vdW-DF-C09 predicts that LaGeN2F (Cmcm) has an enthalpy of formation of -1.4 eV/atom. DFT (LDA) gives IrGa2 (Fm-3m) an enthalpy of formation of -0.4 eV/atom. hybrid DFT (HSE06) gives ScNiCu (Imma) (remark: doubtful: it includes the strain energy of another functional's geometry) an enthalpy of formation of -0.3 eV/atom. hybrid DFT (HSE06) gives Sr2ZnSe2F2 (P-4m2) an enthalpy of formation of -2.6 eV/atom. DFT (r2SCAN) gives CoTe5 (P2/m) (remark: doubtful) an enthalpy of formation of 0.1 eV/atom. r2SCAN+SOC predicts that Ag4SrP2 (R-3m) has an enthalpy of formation of -0.3 eV/atom. DFT (LDA) gives InGa5As3Sb3 (P3m1) (remark: doubtful: it includes the strain energy of another functional's geometry) an enthalpy of formation of -0.2 eV/atom. DFT (r2SCAN) gives Al2B2PAs3 (Cm) an enthalpy of formation of -0.2 eV/atom. DFT (PBEsol) predicts that IrGe (P213) has an enthalpy of formation of -0.2 eV/atom. Measurements on IrGe (Pnma) find a formation enthalpy of -66.2 kJ/mol, or -0.343 eV per atom (by direct synthesis calorimetry). DFT (PBEsol) predicts that AlPt2Zn2Ga2 (R-3m) has an enthalpy of formation of -0.4 eV/atom. AM05 predicts that MgNb2Ir3 (P4/mmm) has an enthalpy of formation of -0.4 eV/atom. PET-MAD-S 1.6 (machine-learned potential) gives RbKSe6At2 (R3) an enthalpy of formation of -0.4 eV/atom. AM05 predicts that HgCu4 (I4/m) has an enthalpy of formation of 0.1 eV/atom. DFT (r2SCAN) gives In2GaAlAs4 (P3m1) an enthalpy of formation of -0.4 eV/atom. hybrid DFT (HSE06) gives Na2LiNbS4 (P-42m) an enthalpy of formation of -1.2 eV/atom. RPA@r2SCAN predicts that TiCu2Ga (P4/mmm) has an enthalpy of formation of -0.2 eV/atom. PET-OMAD-S (machine-learned potential) predicts that stannite Cu2HgSiTe4 has an enthalpy of formation of -0.1 eV/atom. vdW-DF gives SrPtZn2 (R3m) (remark: doubtful: it includes the strain energy of another functional's geometry) an enthalpy of formation of -0.7 eV/atom. DFT (r2SCAN) gives AlB2-type ScZn2 an enthalpy of formation of -0.4 eV/atom. MACE-MPA-0 (machine-learned potential) predicts that MoSi3C4 (P3m1) has an enthalpy of formation of -0.1 eV/atom. DFT (PBEsol) gives LaAgSSe (R-3m) an enthalpy of formation of -1.4 eV/atom. WC gives beta-RbSiH3 an enthalpy of formation of -0.2 eV/atom. SevenNet-0 (machine-learned potential) gives LaNiAuGa (R3m) an enthalpy of formation of -0.6 eV/atom. DFT (PBEsol) gives Cd3ZnSe2Te2 (P3m1) an enthalpy of formation of -0.5 eV/atom. hybrid DFT (HSE06) predicts that TiZr2Zn3 (P4/mmm) has an enthalpy of formation of -0.2 eV/atom. DFT (LDA) predicts that Ga2AlBSb4 (P-42m) has an enthalpy of formation of 0.1 eV/atom. DFT (LDA) gives CdCu2O3 (Pmmn) an enthalpy of formation of -0.8 eV/atom. hybrid DFT (HSE06) predicts that BaHfBi2 (R-3m) has an enthalpy of formation of -0.7 eV/atom. PET-OMat-S (machine-learned potential) gives B6P2AsSb3 (P3m1) an enthalpy of formation of 0.2 eV/atom. DFT (r2SCAN) predicts that InGaMgO4 (Imma) has an enthalpy of formation of -2.2 eV/atom. DFT (LDA) gives CeCo2P2 (I4/mmm) (remark: doubtful: it includes the strain energy of another functional's geometry) an enthalpy of formation of -1.1 eV/atom. PET-OMAD-S (machine-learned potential) predicts that Na2CdS2 (P3m1) has an enthalpy of formation of -0.9 eV/atom.